Al2Sc6N [No. 225] | hybrid DFT (HSE06) | theoretical E_gap: 0.00 eV
IrGe [No. 62] | r2SCAN+D3(BJ) | density of states within about 0.2 eV of the Fermi energy: 0.528 states/eV per atom
Sb2Se2Te [R-3m] | rVV10 | length of lattice vector a: 4.219 Å | c: 29.48 Å; vs lab value: a = 4.115 Å (tetradymite type)
MgTiCu4 [P4/mmm], neutral Cu vacancy (14-fold site), 24-atom cell | DFT (r2SCAN) | density of states within about 0.4 eV of the Fermi energy: 0.489 states/eV per atom | electron spin polarization in an energy window around E_F: 13.70 % | maximum local spin moment: 0.585 Bohr magnetons
Ca2Al2O5 [Ima2], Gd substituting for Ca, 1 in 8 | DFT (PBEsol) | total spin moment m_s of the cell: 6.074 Bohr magnetons | maximum local spin moment: 6.611 Bohr magnetons
Rh2SrSiGe [No. 129] | PET-OMat-S (machine-learned potential) | mean atomic volume: 18.5 A^3/atom
Sn2Ag5Au5 [No. 12] | r2SCAN+SOC | density of states within about 0.4 eV of the Fermi energy: 0.276 states/eV per atom
YSeO3F(010) surface [No. 11], 10.5 Å thick layer | DFT (PBEsol) | surface energy: 0.45 J m-2
VCaAs2O8(100) surface [No. 12], 12.0 Å thick layer | hybrid DFT (HSE06) | theoretical E_gap: 0.00 eV
MnW3V4 [No. 123] | r2SCAN+rVV10 | ΔE_f: -0.08 eV/atom
InZnZr4C2 [No. 187], Cd replacing Zn, site fraction 1/4 | DFT (PBEsol) | substitutional energy: -0.12 eV
Sn2MnY6 [No. 189] | DFT (r2SCAN) | density of states within about 0.2 eV of the Fermi energy: 0.656 states/eV per atom | maximum local spin moment: 4.121 Bohr magnetons
Ag3PS4 [No. 31], Ta replacing Ag (site 1 of 2), site fraction 1/12 | r2SCAN+rVV10 (remark: doubtful: it includes the strain energy of another functional's geometry) | substitutional energy: 0.63 eV
CuYSi(11-20) surface [No. 187], 12.2 Å thick layer | TM | density of states within about 0.2 eV of the Fermi energy: 0.581 states/eV per atom
Zn3CuNb2(10-10) surface [No. 194], 4.3 Å thick layer | DFT (r2SCAN) | surface energy: 1.89 J m-2
CoFe4Zr5 [No. 123] | MACE-MPA-0 (machine-learned potential) | lowest optical-branch frequency at the BZ center (negative for an imaginary mode): 43.47 cm^-1
PdCo6 [No. 166] | MEAM (force field) | lowest optical-branch frequency at the BZ center (negative for an imaginary mode): 64.42 cm^-1
In2MgP2(10-10) surface [No. 194], 13.6 Å thick layer | DFT (PBEsol) | density of states within about 0.2 eV of the Fermi energy: 0.422 states/eV per atom
MnMoNb6 [No. 65] | DFT (PBEsol) | mean atomic volume: 16.3 A^3/atom
Th3N4 [No. 166], Y replacing Th (4-fold site), site fraction 1/21 | hybrid DFT (HSE06) | theoretical maximum gap around the Fermi energy: 2.363 eV | theoretical energy separation between the highest filled and lowest empty states: 0.000 eV; vs lab value: undoped Th3N4 (R-3m): band gap = 1.7 eV
wurtzite CuH | DFT (PBEsol) | mean atomic volume: 7.8 A^3/atom; vs lab value: volume = 8.36 Å³/atom (diffraction)
InCuCo [No. 63], Pt replacing Co, site fraction 1/8 | DFT (PBEsol) | length of lattice vector a: 4.045 Å | lattice constant b: 8.459 Å | c: 5.059 Å | average of the 12 shortest interatomic distances from the doping site: 2.759 Å | per-atom volume change ΔV/V_0: 1.449 %
Zn2Pd5Si(100) surface [No. 55], 8.1 Å thick layer | hybrid DFT (HSE06) | E_vac − E_F: 4.43 eV
InZr3N [No. 63], C replacing N, site fraction 1/6 | DFT (PBEsol) | density of states within about 0.4 eV of the Fermi energy: 0.615 states/eV per atom